Calculated properties

[rev-vdW-DF2] thortveitite-type In2Ge2O7 in C2/m, +0.8% uniaxial strain along [100]: calculated smallest direct gap = 1.742 eV [measured: unstrained In2Ge2O7 (C2/m): band gap = 4.43 eV]
[LDA] indium monosulfide in C2/m, monoclinic, with the lattice vectors of InSe: calculated smallest direct gap = 1.232 eV [measured: unstrained InS (orthorhombic, Pnnm): smallest direct gap = 2.58 eV (single crystal, 10 K, optical absorption)]
[GW (G0W0 from PBE)] erniggliite (Tl2As2SnS6), (0001) in-plane biaxial strain of +2.4%: calculated smallest direct gap = 1.455 eV [measured: unstrained Tl2As2SnS6 (P-3): optical gap = 1.68 eV (at an unstated temperature, by diffuse reflectance)]
[GW (G0W0 from PBE)] aluminum oxide in R3m, rhombohedral: calculated smallest direct gap = 6.374 eV [measured: Al2O3 (sapphire, R-3c): band gap = 9.0 eV (300 K)]
[GFN1-xTB (tight binding)] B4SbAs3 in P-43m, cubic, with the lattice vectors of B4SbP3: calculated smallest direct gap = 1.018 eV
[LDA] MgCdZn2O4 in Pm, monoclinic, (001) in-plane biaxial strain of -0.8%: calculated smallest direct gap = 0.565 eV
[HSE06@PBE] Ag2TaNbO6 in R-3, rhombohedral, uniaxial ε_[0001] = +2%, ε⊥ = 0: calculated smallest direct gap = 3.465 eV
[GW (G0W0 from PBE)] SiO2 in I41/amd, at 9 GPa: calculated smallest direct gap = 10.50 eV [measured: SiO2 (P42/mnm) at ambient pressure: optical gap = 8.75 eV (single crystal, 290 K, optical absorption threshold)]